First-principles data

formula, space group, case, method, remark, E_vac − E_VBM [eV], experimental value
tetragonal tin monoxide, -, "two-dimensional (2D) nanosheet, 2 layers", r2SCAN+rVV10, -, 4.70, "SnO (P4/nmm): ionisation energy = 4.65 eV (film, p-type, measured in air, photoelectron spectroscopy in air)"
Pb2SSe(100) surface, P4/nmm, 8.6 Å film, DFT (LDA), -, 4.79, -
PbSiAs2, R3m, "two-dimensional (2D) nanosheet, 1 layer", DFT (LDA), doubtful, 3.91, -
alpha-germanium selenide, Pnma, "two-dimensional (2D) nanosheet, 2 layers", HSE06@PBE, -, 4.82, "GeSe (orthorhombic (GeS-type, Pnma)): ionisation energy = 5.47 eV (photoemission)"
beta-mercury sulfide(110) surface, -, 22.9 Å film, DFT (r2SCAN), -, 5.73, HgS (phase not stated): ionisation energy = 5.9 eV (photoelectric threshold)
HfO2, P42/nmc, "(100) surface, 10.8 Å film", rev-vdW-DF2, -, 6.05, -
rocksalt zinc oxide(001) surface, -, 6.5 Å film, PBEsol+D3, -, 4.81, ZnO (P63mc): ionisation energy = 7.82 eV (photoemission threshold)
β-Ga2O3, C2/m, "(110) surface, 12.0 Å film", DFT (PBE), "doubtful: the cells may differ in a second way, such as a distortion that only some of them made, so their differences needn't come from the stated change", 6.84, -
Sc2InAlN4(11-20) surface, R-3m, 4.7 Å film, DFT (LDA), -, 3.93, -
InGaPSb, R3m, "(11-20) surface, 8.6 Å film", DFT (PBEsol), -, 4.73, -
PbSnSSe(11-20) surface, R3m, 6.4 Å film, DFT (PBE), -, 4.39, -
cotunnite-type SrH2, Pnma, "(001) surface, 10.8 Å film", RPBE, -, 4.31, -